First-principles data

ScFeRh2 (P4/mmm)
functional: r2SCAN
density: 8.61 g/cm³
energy above competing phases: 35 meV/atom
cohesive energy: 5.51 eV/atom
states at Fermi level: 0.39 per eV per atom

Ba4SrO5 (I4/m)
functional: r2SCAN
bulk modulus: 78 GPa

ottemannite Sn2S3 (Pnma)
functional: r2SCAN
electronic permittivity by r2SCAN: 8.61

C8H8BNF2 (P21)
functional: G0W0 with the Bethe-Salpeter equation (from r²SCAN)
computed optical gap by G0W0 and the Bethe-Salpeter equation: 2.13 eV
energy of the lowest direct exciton by G0W0 and the Bethe-Salpeter equation: 2.20 eV
computed binding energy of the exciton that the optical gap counts: 1.35 eV

Pt2TiO6 (P-31m)
functional: r²SCAN+U
bulk modulus: 235 GPa

LiVS2 (C2/m)
functional: r2SCAN
volume: 15.8 Å³ per atom
measured: LiVS2 (P-3m1): volume 15.19 Å³/atom (diffraction)

ScNb2N2H (P-3m1)
functional: r2SCAN
volume: 10.6 Å³ per atom

InGa4Al5Sb8As2 (102) surface (P2)
functional: r2SCAN
surface energy: 0.61 J/m²

ScHO (P21/c)
functional: HSE06
volume: 11.1 Å³ per atom

Nb2Cr2C3 (C2/m)
functional: r2SCAN
volume: 11.1 Å³ per atom

AlWO4 (Cmmm)
functional: r²SCAN+U
volume: 9.9 Å³ per atom
measured: AlWO4 (C2/m): volume 9.78 Å³/atom (diffraction)

MgC2 (magnesium acetylide) (P42/mnm)
functional: HSE06
computed band gap: 3.79 eV

fcc cobalt
functional: r²SCAN, at 300 K with vibrations
volume at 300 K with vibrations by r2SCAN: 10.94 Å³ per atom
measured: volume 11.17 Å³/atom (diffraction)

Be2SiS4 (I-4)
functional: r2SCAN
density: 2.44 g/cm³
energy above competing phases: 56 meV/atom
cohesive energy: 4.41 eV/atom

3R-molybdenum diselenide, carriers: electrons
functional: PBEsol, with HSE06's band energies
remark: not converged
electron mobility from full matrix elements, along the best axis: 290 cm²/(V s)
electron mobility in the basal plane, where the crystal is tetragonal, trigonal or hexagonal: 220 cm²/(V s)
electron mobility along c, where the crystal is tetragonal, trigonal or hexagonal: 290 cm²/(V s)
weighted electron mobility: 400 cm²/(V s)
momentum relaxation time of electrons: 87 fs

spinel MnRh2O4, temperature: 300
functional: Boltzmann equation in the hybrid HSE06
remark: without scattering by spins
mean lattice thermal conductivity in HSE06 at 300 K: 54.8 W/(m K)
lattice thermal conductivity in its worst direction at 300 K by the Boltzmann equation in HSE06: 54.76 W/(m K)
ratio of the best direction's lattice thermal conductivity to the worst's at 300 K by the Boltzmann equation in HSE06: 1.00

Na2MgMnF6 (P21/c)
functional: a learned potential, harmonic, on a structure that the potential relaxed and DFT didn't
lowest optical phonon at Γ (negative if imaginary) by a learned potential: 30 cm⁻¹
highest phonon at Γ without the LO shift by a learned potential: 497 cm⁻¹
lowest phonon among the waves that double the cell (negative if imaginary) by a learned potential: 56 cm⁻¹
most imaginary phonon (negative, or 0 if there is none) by a learned potential: 0 cm⁻¹
top of the phonon spectrum by a learned potential: 544 cm⁻¹
mean phonon frequency by a learned potential: 257 cm⁻¹

Ca2Th2N3 (R-3m), spin-orbit: if heavy
functional: the bands' velocities (r²SCAN, with PBEsol's spin-orbit correction)
plasma energy in r2SCAN, with any correction for spin-orbit coupling: 3.44 eV

Cu5Co3GaAlO10 (R3m)
functional: r²SCAN+U
formation energy: -1.43 eV per atom

Li2CoSi3 (11-20) surface (P63/mmc), no spin
functional: r2SCAN
work function: 4.32 eV

CaVO3 (P-1)
functional: r²SCAN+U
volume: 11.9 Å³ per atom

CaTiAu2Sn2 (101) surface (I-42d)
functional: r2SCAN
work function: 3.70 eV

Se11S (C2)
functional: r²SCAN+rVV10
bulk modulus: 21 GPa

Fe2Co3 (I4/mmm)
functional: r2SCAN
magnetic moment: 2.27 μB per atom